DFT results

Within PET-MAD-S 1.6 (machine-learned potential), zircon-type HfSiO₄ (-2% uniaxial deformation along [110]) is found to have a mean atomic volume of 10.7 Å³ per atom. When unstrained HfSiO4 (I41/amd) is measured, the volume is 10.73 Å³/atom (diffraction).
Within PET-OMat-S (machine-learned potential), CaPd₂AsP₃ (space group No. 44) (biaxial ε∥ = +2.4%, (001) plane) is found to have a lowest optical phonon frequency at Γ (imaginary shown as negative) of 45.28 cm^-1.